Computed values

According to r²SCAN, orthorhombic Ni4GeAs (No. 62) has a volume of 11.9 Å³/atom.

According to r2SCAN+U, tetragonal Ni2BaO3 (No. 141) (remark: not an altermagnet) has a current spin polarization along the optimal direction of 0.00 %, a largest altermagnetic band splitting of 0.00 eV and a mean altermagnetic band splitting of 0.000 eV.

According to r2SCAN+U, Fe2In3GaO9 (Cmcm) has a shear modulus G of 77 GPa and an E of 204 GPa.

At the r²SCAN level, hexagonal Ti3B5C (No. 189) shows a shear modulus G of 244 GPa and an E of 562 GPa.

According to r2SCAN+U, tetragonal TcTiO4 (No. 119) has a density ρ of 4.87 g/cm3 and a formation energy ΔEcp relative to the most competing phases of 92 meV atom⁻¹.

At the r²SCAN level, orthorhombic TaTiN3 (No. 62) shows a volume of 9.5 Å³/atom.

According to derived from G0W0 from HSE06, triclinic K8Pb2O9 (No. 1) has a G0W0 correction to the HSE06 band gap of 1.62 eV.

At the r2SCAN+rVV10 level, trigonal V6HfTe8 (No. 164) shows an incompressibility of 65 GPa.

At the r2SCAN+U level, monoclinic WHfO4 (No. 4) shows an E(lowest collinear) − E(spin spiral) of 0.0 meV per magnetic atom, a spin-spiral rotation angle per unit length of 0 ° per nm and a deviation from collinearity of the nearest mutually rotated spins in the spin spiral of 0.00 deg.

According to r²SCAN, a (1 0 0) slab of tetragonal Ni6KO12 (No. 87) has an E_surf of 0.75 J/m^2.

At the AMSET (on r2SCAN's bands) level, InAl2As3 (Imm2) (light: lamp, lifetime: 1, gap: HSE06, bands: semilocal) shows a μn in the cell of 1326.5 cm²/(V s) and a hole mobility in the cell of 172.5 cm²/(V s).

At the r2SCAN+rVV10 level, monoclinic WIrAu2Se6 (No. 11) (without spin polarization) shows a density ρ of 9.20 g/cm3, a cohesive energy Ec of 4.24 eV atom⁻¹ and a DOS(EF) of 0.21 per eV per atom.

At the r2SCAN+U level, trigonal TcMo2BaO9 (No. 164) shows a volume of 13.4 Å³/atom.

According to r²SCAN, VCrAl (I4mm) has a volume of 14.0 Å³/atom.

According to r²SCAN, D03 GaFe3 (No. 225) has a volume of 12.2 Å³/atom. Measurements on GaFe3 (Pm-3m) find a volume of 12.67 Å³/atom (diffraction).

According to r2SCAN with spin-orbit coupling, self-consistent, orthorhombic Ir4Mn3Ti (No. 65) has a self-consistent r2SCAN magnetocrystalline anisotropy constant K of 1.21 MJ/m³ and a self-consistent r2SCAN magnetic anisotropy energy per magnetic atom of 0.275 meV.

According to r²SCAN, monoclinic Cu2Fe4Ca3As6 (No. 12) has a volume of 19.2 Å³/atom.

According to rev-vdW-DF2, rhombohedral SnPtS3 (No. 160) has a net magnetic moment μ of 0.00 μB/atom.

According to r²SCAN, monoclinic InZn2Co (No. 4) has a formation energy from the elements of -0.03 eV atom⁻¹.

According to r²SCAN, monoclinic indium antimonate (InSbO4) (No. 14) (without spin polarization) has a density ρ of 6.94 g/cm3 and a cohesive energy Ec of 4.43 eV atom⁻¹. In the lab, InSbO4 (tetragonal, P42/mnm) shows a density of 6.89 g/cm³ (calculated from lattice parameters).

According to r²SCAN, trigonal Ti3GaN4 (No. 156) has a volume of 10.2 Å³/atom.

At the r²SCAN level, monoclinic SnZn2Zr2 (No. 8) shows a density ρ of 7.54 g/cm3, a formation energy ΔEcp relative to the most competing phases of 54 meV atom⁻¹, a cohesive energy Ec of 3.95 eV atom⁻¹ and a DOS(EF) of 0.50 per eV per atom.

At the r²SCAN level, orthorhombic GaFe8Ge2 (No. 71) shows a formation energy from the elements of 0.01 eV atom⁻¹.

At the r2SCAN+rVV10 level, zinc-blende lithium fluoride shows a calculated band gap of 8.63 eV. Measurements on LiF (Fm-3m) find a band gap of 13.6 eV (direct, at zone centre).

According to r²SCAN, orthorhombic TiMg3O5 (No. 67) has a formation energy from the elements of -3.10 eV atom⁻¹.

According to r²SCAN, BCN (R-3m) has an incompressibility of 128 GPa.

According to r²SCAN, orthorhombic Ag2W5Mg3 (No. 67) has a formation energy from the elements of 0.02 eV atom⁻¹.

At the DD-RSH-CAM with spin-orbit coupling level, BaHfSe3 (Pnma) shows a calculated band gap of 1.25 eV.

At the r²SCAN level, orthorhombic TiNi2Si2Bi (No. 47) shows a volume of 15.8 Å³/atom.

At the r2SCAN+rVV10 level, monoclinic SnSb2O7 (No. 15) shows a density ρ of 6.81 g/cm3, a formation energy ΔEcp relative to the most competing phases of -5 meV atom⁻¹ and a cohesive energy Ec of 4.54 eV atom⁻¹.

At the r²SCAN level, BiSnSbO6 (P312) shows an incompressibility of 146 GPa.

At the r²SCAN level, monoclinic CuBa4N3 (No. 13) shows a net magnetic moment μ of 0.00 μB/atom.